With r2SCAN+rVV10, we obtain for CuCrS₂ (copper chromium disulfide) (P6₃mc) an E_f of -0.75 eV atom⁻¹. With AMSET without the carriers' screening of phonons (r2SCAN's bands fitted to HSE06's, with spin-orbit coupling), we obtain for LaOSe (Cmce) (temperature: 900, bands: hse06, carriers: electrons, doping: 19) a 1/τ_POP (electrons, pure crystal, 900 K) of 532.8 per ps and a Seebeck coefficient calculated with AMSET at 900 K and an electron concentration of 10¹⁹ cm⁻³ of -594 μV/K. With r2SCAN, we obtain for HfPd₂Au₃ intermetallic (C2/m) a mass density of 16.15 g/cc, an energy relative to the most stable decomposition products of 101 meV atom⁻¹, a cohesive energy of 4.56 eV atom⁻¹ and a Fermi-level density of states of 0.45 per eV per atom. With r2SCAN, we obtain for Sc3Si2Se (Pmmn) an E_f of -1.20 eV atom⁻¹. Calculations on zinc niobium selenide (ZnNb₄Se₈) (F-43m) (start: r²SCAN, carriers: electrons) with G₀W₀@r2SCAN, with spin-orbit coupling where it matters, averaged at 300 K, over all directions yield a ⟨me*⟩ (G₀W₀) of 1.85 m₀. With r2SCAN, we obtain for sodium iron sulfide (NaFeS₂) (C2/c) a magnetic moment per atom of 0.00 μB/atom. With r2SCAN, we obtain for RhPO₄ (rhodium phosphate) (Cmcm) a shear modulus of 82 GPa and a Young's modulus of elasticity of 206 GPa. Calculations on copper gold tantalum telluride (Cu₂AuTaTe₄) (P-42m) (temperature: 600, bands: hse06, carriers: electrons, doping: 19) with r2SCAN's bands fitted to HSE06's (with spin-orbit coupling) yield an electronic band gap used (HSE06 hybrid functional, spin-orbit effects included) of 1.38 eV. Calculations on Ag₂CdGeSe₄ (I-4) (temperature: 300) with Boltzmann equation in PET-MAD, on a structure that the potential relaxed and DFT didn't yield a κC/(κP + κC) at 300 K (phonon BTE, ML potential) of 26.10 %, a MLIP-BTE ratio of four-phonon to total scattering for heat-conducting modes at T = 300 K of 27.7 %, a phonon mean free path at 50% cumulative lattice thermal conductivity at 300 K (BTE, machine-learning potential) of 11.2 nm, a κL along a at 300 K (MLIP, BTE) of 0.51 W/m-K, a κ_lat along the b axis at 300 K from the phonon Boltzmann equation with a machine-learned potential of 0.51 W/m-K and a lattice thermal conductivity κL in the c direction at 300 K from the phonon BTE with a machine learning interatomic potential of 0.46 W/m-K. Calculations on RbDyP₂O₇ (P2₁/c) with r2SCAN yield an incompressibility of 35 GPa. With r2SCANh, we obtain for MgAl₂GeAs₄ (I-4) an ε∞ of 8.89, a lowest optical phonon frequency at Γ of 90 cm-1 and a maximum zone-center phonon frequency with LO-TO splitting of 379 cm-1. With r2SCAN+rVV10, we obtain for mercury telluride (HgTe₂) (P3₂21) a volume per atom of 32.4 Å^3/atom. When ZrSiO4 (I41/amd) is measured, the thermal conductivity is 4.05 W/(m K) (zircon, single crystal, along c, 311 K, natural mineral, high vacuum apparatus). Calculations on zircon (ZrSiO₄) (temperature: 300) with r2SCAN yield a lattice thermal conductivity along the c axis at 300 K (BTE, r2SCAN) of 23.76 W/m-K. Calculations on MgS (magnesium sulfide) (P4₂/mnm) with HSE06 yield a calculated min. direct gap of 4.49 eV. With r2SCAN+rVV10, we obtain for vanadium gallium arsenide (V₆GaAs) (Pm-3) (remark: the magnetic order is undecided) a largest atom-resolved magnetic moment of 0.13 μ_B, a μ0M of 0.12 T, an absolute spin polarisation at the Fermi level of 38 % and a lowest energy among non-FM spin configurations, referenced to FM of 2 meV per magnetic atom. Calculations on beryllium zinc arsenide (Be₂ZnAs₂) (P-42₁m) (temperature: 300) with HSE06 yield a BTE-predicted c-direction phonon thermal conductivity κph at 300 K in HSE06 of 8.33 W/m-K. With r2SCAN+rVV10, we obtain for lutetium platinum carbide (Lu₂PtC) (Cmcm) a magnetic moment per atom of 0.00 μB/atom. In the lab, MgB2 (P6/mmm) shows a superconducting temperature of 39 K (by resistivity and magnetic susceptibility, on a polycrystal). With anisotropic Eliashberg theory in r2SCAN, we obtain for hexagonal magnesium diboride a Tc (anisotropic Eliashberg, r2SCAN) of 38.6 K. Calculations on Nb₁₁Bi₂ intermetallic (I4/mmm) with PBEsol yield a magnetic moment per atom of 0.00 μB/atom. Calculations on LaAgCd₁₀ intermetallic (I4₁/amd) with r2SCAN yield a frequency of the lowest-lying optical mode of 16 cm-1, a highest zone-centre vibrational wavenumber excluding the longitudinal-optical (LO) shift of 165 cm-1 and an in-phase vibration frequency of La and its periodic replicas of 70 cm-1. With r2SCAN, we obtain for CuTa₂O₆ (copper(II) tantalate) (Pbcn) a mass density of 8.60 g/cc, an energy relative to the most stable decomposition products of 45 meV atom⁻¹ and a cohesive energy of 6.62 eV atom⁻¹. With r2SCAN+U, we obtain for CuB2O4 (P42/mnm) a largest atom-resolved magnetic moment of 0.68 μ_B, a μ0M of 0.00 T and a lowest energy among non-FM spin configurations, referenced to FM of -1 meV per magnetic atom. With r2SCAN, we obtain for scandium titanium nitride (ScTi₄N₅) (Immm) a volume per atom of 9.8 Å^3/atom. Calculations on K₂TlZn₆Sc₃O₁₂ (C2/m) with r2SCAN yield a mass density of 5.36 g/cc, an energy relative to the most stable decomposition products of 31 meV atom⁻¹ and a cohesive energy of 4.69 eV atom⁻¹. With r2SCAN, we obtain for Ba2Nb2O5 (P4/mmm) a shear modulus of 79 GPa and a Young's modulus of elasticity of 198 GPa. Calculations on Mn₇Co intermetallic (Im-3m) with r2SCAN yield a spectral width of the hyperbolic region of 0.00 eV, a chroma of 4, a CIE L* of 71, an a* (+ red, − green) of 3, a CIE b* of 2 and a minimum ħω_p over polarizations of 4.26 eV. Calculations on thorium manganese iron phosphide (ThMnFe₃P₁₂) (R-3) (double counting: fixed, bands: r2scan, kelvin: 600) with r2SCAN+DMFT at 600 K with a fixed double counting (remark: with mostly assumed scattering) yield a paramagnetic DMFT electronic thermal conductivity at 600 K of 2.0 W/m-K. With HSE06, we obtain for Al₄As₂S₃ (Cc) a calculated min. direct gap of 2.83 eV. Calculations on Y₂TaIr₂PtSb₃ (I-4m2) with r2SCAN with the gap of HSE06, with independent particles yield a 365 nm k value of the film of 2.82 and an optical constant n of the film at a wavelength of 365 nm of 3.61. With HSE06, we obtain for molybdenum iron silicide (MoFeSi) (F-43m) a calculated min. direct gap of 0.97 eV and a calculated energy gap including spin-orbit interaction of 0.28 eV. Calculations on AgGeS (P-3m1) with HSEsol yield a mass density of 5.36 g/cc and an energy relative to the most stable decomposition products of 87 meV atom⁻¹. With r2SCAN, we obtain for the (0001) face of calcium bismuth telluride (CaBiTe₄) (P-3m1) a surface energy σ of 0.05 J m-2.